When Hf₂SnC MAX phase is calculated with DFT (r2SCAN), the resistivity at 300 K is 15.5 μΩ cm.
When CaBi2Te4 in R-3m is calculated with AMSET without the carriers' screening of phonons (r2SCAN's bands fitted to HSE06's, with spin-orbit coupling), the mobility of holes at 600 K by AMSET is 29 cm²/(V s), the peak power factor with holes at 600 K by AMSET is 3.2 μW/(cm K²), the Seebeck coefficient with 10¹⁹ holes per cm³ at 600 K by AMSET is 80 μV/K, the peak figure of merit with holes at 600 K for an assumed lattice is 0.15, the mobility of holes at 600 K by AMSET along the second-best axis is 41 cm²/(V s) and the rate at which polar phonons scatter holes in the pure crystal at 600 K is 158.0 per ps.
When Y3Ag in Pnma is calculated with DFT (r2SCAN), the bulk modulus is 47 GPa.
When Nd₃AlTe₆ in Cmc2₁ is calculated with HSE06+D3 (remark: 4f levels left out), the computed least direct gap is 1.53 eV.
We ran fully quasi-harmonic phonons in HSE06 (with r2SCAN's k-mesh correction) on SrNb2O4 in Pbcm and found that its mean linear thermal expansion at 300 K in the full quasi-harmonic approximation by HSE06 is 6.2 10⁻⁶/K.
When In2Se3 in Cc is calculated with r2SCAN+rVV10, the lattice thermal conductivity in its best direction at 300 K by the Boltzmann equation in r2SCAN is 2.74 W/(m K).
When MgAlSi in Pnma is calculated with DFT (r2SCAN), the volume is 17.5 Å³ per atom.
When Ag₄(SO₄)Te in P2₁3 is calculated with DFT (r2SCAN), the volume is 16.7 Å³ per atom.
We ran DFT (r2SCAN) on Cu₂GaBSe₄ in I4̄ and found that its lattice thermal conductivity along a at 300 K by the Boltzmann equation in r2SCAN is 5.19 W/(m K), its lattice thermal conductivity along b at 300 K by the Boltzmann equation in r2SCAN is 5.19 W/(m K), its lattice thermal conductivity along c at 300 K by the Boltzmann equation in r2SCAN is 5.70 W/(m K), its free path beyond which half of the heat is carried at 300 K by the Boltzmann equation in r2SCAN is 115.4 nm, its mean lattice thermal conductivity with one isotope of each element at 300 K by the Boltzmann equation in r2SCAN is 5.46 W/(m K) and its share of the heat-carrying phonons' scattering that is by four-phonon collisions at 300 K by the Boltzmann equation in r2SCAN is 9.0 %.
We ran r2SCAN+D4 on La₂SeCl₂ in R3̄m and found that its computed band gap is 0.00 eV.
When CuNiSbS3 in P212121 is calculated with DFT (r2SCAN), the shear modulus is 27 GPa and the Young's modulus is 69 GPa.
When Na2CdPb in F-43m is calculated with DFT (r2SCAN), the volume is 24.9 Å³ per atom. Experimentally, it has a volume of 25.22 Å³/atom (diffraction).
When TiSBr in Pmmn is calculated with r2SCAN+D4, the net moment is 0.00 μB per atom.
We ran Boltzmann equation in PET-OMat, on a structure that the potential relaxed and DFT didn't on CoPt3O6 in Cmmm (temperature: 300) (remark: without scattering by spins) and found that its mean lattice thermal conductivity at 300 K by the Boltzmann equation in a learned potential is 33.43 W/(m K), its lattice thermal conductivity in its best direction at 300 K by the Boltzmann equation in a learned potential is 44.08 W/(m K), its lattice thermal conductivity in its worst direction at 300 K by the Boltzmann equation in a learned potential is 23.51 W/(m K), its ratio of the best direction's lattice thermal conductivity to the worst's at 300 K by the Boltzmann equation in a learned potential is 1.87, its mean lattice thermal conductivity with one isotope of each element at 300 K by the Boltzmann equation in a learned potential is 33.73 W/(m K) and its lattice thermal conductivity along a at 300 K by the Boltzmann equation in a learned potential is 32.69 W/(m K).
We ran r2SCAN, with independent particles on InTi₄N₃ in P6₃/mmc and found that its film's extinction coefficient k at 365 nm is 1.93 and its film's refractive index n at 365 nm is 1.81.
When NaTaSiO₅ in C2/c is calculated with a fit to the RPA's screening (on r2SCAN's bands), the inverse range of the screening is 1.35 Å⁻¹.
We ran DFT (r2SCAN) on Zn₂AlO₂N in Pca2₁ and found that its bulk modulus is 167 GPa.
We ran phonons at Γ and the response to a field (r2SCAN) on BeZnSi₂P₄ in I4̄2m (temperature: 600, bands: hse06, carriers: electrons, doping: 19) and found that its static permittivity, as AMSET was given it is 10.5 and its polar phonon's effective energy is 55 meV.
When Sn3Te2Se in P-3m1 is calculated with DFT (r2SCAN), the net moment is 0.00 μB per atom.
We ran DFT (r2SCAN) on KSr₃Nb₄O₁₂ in Im3̄m and found that its root-mean-square Fermi velocity is 6.58 10⁵ m/s, its plasma frequency along a is 4.31 eV, its plasma frequency along b is 4.31 eV and its plasma frequency along c is 4.31 eV.
We ran DFT (r2SCAN) on GdV2O4 in I41/amd and found that its free path beyond which half of the heat is carried at 300 K by the Boltzmann equation in r2SCAN is 31.6 nm and its share of the heat-carrying phonons' scattering that is by four-phonon collisions at 300 K by the Boltzmann equation in r2SCAN is 8.2 %.
When the Ba₅Bi₂O₂(112) surface in P4/mmm is calculated with r2SCAN+rVV10, the ionization potential is 3.06 eV.
When Ag₂ZnSiS₄ in I4̄ is calculated with DFT (r2SCAN), the density is 4.37 g/cm³, the energy above competing phases is -16 meV/atom and the cohesive energy is 3.58 eV/atom. In experiments on Ag2ZnSiS4 (monoclinic, Pc), the density is 4.366 g/cm³ (calculated from X-ray cell).
When the TiGaGe(151) surface in Cmcm is calculated with DFT (r2SCAN), the surface energy is 1.27 J/m².
We ran r2SCAN+rVV10 on the (110) surface of MgS in F-43m and found that its ionization potential is 6.61 eV.
When stannite Cu₂HgGeTe₄ in I4̄2m is calculated with r2SCAN+rVV10, the rise of the highest Raman-active line for 1% of linear compression is 10.0 cm⁻¹.
We ran optB86b-vdW on La(CN₂)F in Cmcm and found that its density is 5.00 g/cm³ and its energy above competing phases is -28 meV/atom.
We ran DFT (r2SCAN) on the (110) surface of MgHgZn2S4 in I-4 and found that its surface energy is 0.50 J/m².
We ran r2SCAN, harmonic on Ca₆TiO₈ in Fm3̄m and found that its lowest optical phonon at Γ (negative if imaginary) by r2SCAN is 131 cm⁻¹, its highest phonon at Γ without the LO shift by r2SCAN is 587 cm⁻¹, its lowest phonon among the waves that double the cell (negative if imaginary) by r2SCAN is 111 cm⁻¹, its most imaginary phonon (negative, or 0 if there is none) by r2SCAN is 0 cm⁻¹, its top of the phonon spectrum by r2SCAN is 614 cm⁻¹ and its mean phonon frequency by r2SCAN is 321 cm⁻¹.
We ran DFT (r2SCAN) on LaHfN₂ in R3̄m and found that its root-mean-square Fermi velocity is 7.57 10⁵ m/s, its plasma frequency along a is 5.62 eV, its plasma frequency along b is 5.62 eV and its plasma frequency along c is 4.56 eV.
When Bi₃(TeO₆)(BO₃) in P6₃ is calculated with DFT (r2SCAN), the shear modulus is 37 GPa and the Young's modulus is 95 GPa.
When tetragonal Cu₂CdGeSe₄ (gap: HSE06) is calculated with r2SCAN+rVV10 with the gap of HSE06, with independent particles, the thickness for an optical density of 3 at 193 nm is 59 nm, the film's refractive index n at 193 nm is 2.24 and the film's extinction coefficient k at 193 nm is 1.76.